First-principles data

With mBEEF, we obtain for Ba3IrO6 in C2/m, no. 12 (+2.4% biaxial strain in the (010) plane) a max. atomic spin moment m_s of 1.580 μ_B.
Calculations on Mo3Se3S2Te in Cm, no. 8 with rev-vdW-DF2 yield a m_e* of 0.73 m_e.
With HSE06+D3(BJ), we obtain for C10H8Br2Cl2N2Pd in P-1, no. 2 (at 0.5 GPa) a calculated minimum vertical band gap of 4.199 eV.
With HSE06, we obtain for Lu4AlSiNO8 in P21/c, no. 14 an average volume per atom of 12.9 Å³/atom.
With LDA, we obtain for CaLaSe2 in P4/mmm an average volume per atom of 25.9 Å³/atom.
With PBEsol, we obtain for RuFeNi4 in Pmmm, no. 47 a net magnetization of 0.70 μ_B/atom.
Calculations on metallic silver in Fm-3m, no. 225 (-1.5% biaxial strain in the (110) plane) with HSE06 (remark: doubtful) yield a total energy per atom referenced to zero strain of 0.907 meV/atom.
With HSE06, we obtain for Ag2POF5 in Imm2, no. 44 (on the lattice of Ag2AsOF5) a calculated energy band gap of 3.72 eV.
Calculations on tetragonal InTe in I4/mcm (+2.4% uniaxial strain along [001]) with PBEsol yield a spectral reflectance at 589 nm of 53.53 %, a refractive index at a wavelength of 589 nm of 5.268, an extinction coefficient at 589 nm of 2.461, a refractive index at a wavelength of 193 nm of 0.928 and an extinction coefficient at 193 nm of 2.101.
Calculations on TaWCo9Cu in R3m, no. 160 with r²SCAN yield a net magnetization of 0.81 μ_B/atom.
Calculations on Cr3Sn in Pm-3n with PBEsol (remark: without LO-TO splitting) yield a highest phonon wavenumber at q = 0 (without LO–TO splitting) of 300 cm-1.
Calculations on silicon monotelluride in Cmc21, no. 36 (-0.75% uniaxial strain along [001]) with r²SCAN+rVV10 yield a total energy per atom referenced to zero strain of 0.527 meV/atom and an applied uniaxial stress (σ > 0 for tension) of -0.772 GPa.
With r²SCAN, we obtain for Sc4Sb2SiP in P-3m1 a mass density of 4.462 g/cm^3, an average nearest-neighbor distance ⟨d_NN⟩ of 2.767 Å, an a of 3.897 Å, a c lattice constant of 13.65 Å and a ⟨d_NN⟩ (Si site, 6-fold coordination) of 2.734 Å.
Calculations on cadmium gallium telluride in P-42m, no. 111 (on the lattice of MgGa2Te4) with HSE06 yield a strong optical absorption onset E_onset at 10 μm⁻¹ of 2.418 eV, a spectral reflectance at 589 nm of 29.49 %, a refractive index at a wavelength of 589 nm of 3.349, an extinction coefficient at 589 nm of 0.291, a refractive index at a wavelength of 193 nm of 1.766 and an extinction coefficient at 193 nm of 2.413. In the lab, unstrained CdGa2Te4 (I-4) shows a refractive index of 3 (spectroscopic ellipsometry).
Calculations on calcium metaniobate in P4/mmm, no. 123 with SevenNet-l3i5 (machine-learned potential) (remark: without LO-TO splitting) yield a highest phonon wavenumber at q = 0 (without LO–TO splitting) of 838 cm-1. Experimentally, CaNb2O6 (Pbcn) has a highest zone-centre phonon of 904 cm⁻¹ (powder, FT-Raman at room temperature).
Calculations on La2Hf2O5Se2 in I4/mmm, no. 139 (+0.75% biaxial strain in the (001) plane) with PBEsol yield a m_h* (harmonic average over directions) of 0.536 m_e, a total energy per atom referenced to zero strain of 1.294 meV/atom and a mean in-plane stress (negative in compression) of 1.636 GPa.
Calculations on Ba2Pb4HfO8 in I4/mmm, no. 139 (at 6 GPa) with HSE06 yield an average volume per atom of 17.8 Å³/atom.
With PBEsol, we obtain for C13H11Br2N2Sb in Cm, no. 8 (+1% biaxial strain in the (001) plane) a total energy per atom referenced to zero strain of 0.083 meV/atom and a mean in-plane stress (negative in compression) of 0.074 GPa.
With GFN1-xTB (tight binding), we obtain for AgCuCl6 in R-3 (at 1.5 GPa) a calculated energy band gap of 0.00 eV.
Calculations on Fe4Co3NiB4 in Amm2 with rSCAN yield a density of states within about 0.4 eV of the Fermi energy of 0.558 states/eV per atom, a spin polarization near the Fermi level of -53.27 % and a max. atomic spin moment m_s of 2.523 μ_B.
Calculations on Sc8ZrN6 in R-3, no. 148 (at 4.5 GPa) with r²SCAN+SOC yield a density of states within about 0.4 eV of the Fermi energy of 0.349 states/eV per atom.
With HSEsol, we obtain for Ta2WS4Se2 in P3m1 a calculated energy band gap of 0.00 eV.
With r²SCAN+D3(BJ), we obtain for C6H6N2OS2 in P21, no. 4 (at 0.5 GPa) a largest H–ligand distance in the first coordination shell of 1.084 Å and a volumetric change of -3.430 %.
Calculations on K2TlPO4 in Imm2, no. 44 (-1.5% biaxial strain in the (001) plane) with HSE06 (remark: doubtful) yield a m_e* of 1.10 m_e.
Calculations on C8H8Br4 in P21/c, no. 14 (at 0.5 GPa) with DD-PBE0 yield a calculated energy band gap of 5.64 eV.
With r²SCAN, we obtain for Cu2HPSe4 in P1, no. 1 a m_h* (harmonic average over directions) of 0.285 m_e.
Calculations on Ba2FePbO6 in Fm-3m, no. 225 with r²SCAN-L (remark: not the ground state) yield a density of states within about 0.2 eV of the Fermi energy of 0.103 states/eV per atom, a spin polarization near the Fermi level of -15.73 % and a max. atomic spin moment m_s of 2.649 μ_B.
Calculations on Zr2TaCu3 in P4/mmm, no. 123 with HSEsol (remark: doubtful: the cells may be in different spin or electronic states, so their differences needn't come from the stated change) yield a density of states within about 0.2 eV of the Fermi energy of 0.841 states/eV per atom.
Calculations on CsUTiTe5 in Pmma, no. 51 (+2.4% biaxial strain in the (001) plane) with PBEsol (remark: doubtful) yield a total energy per atom referenced to zero strain of 6.886 meV/atom.
With AK13, we obtain for InAl3As3P in Amm2 (remark: doubtful) a m_e* of 0.35 m_e.
With HSE06, we obtain for Ca2RuCuO6 in R3, no. 146 (on the lattice of Ca2RuAgO6) (remark: doubtful) a max. atomic spin moment m_s of 1.215 μ_B.
With r²SCAN, we obtain for Mn7Pd9 in I4/mmm, no. 139 (at 6 GPa) (remark: not the ground state) an a of 8.257 Å, a c lattice constant of 6.802 Å, a mass density of 9.613 g/cm^3, an average nearest-neighbor distance ⟨d_NN⟩ of 2.624 Å, a shortest Pd nearest-neighbour distance of 2.596 Å and a largest Pd–ligand distance in the first coordination shell of 3.182 Å.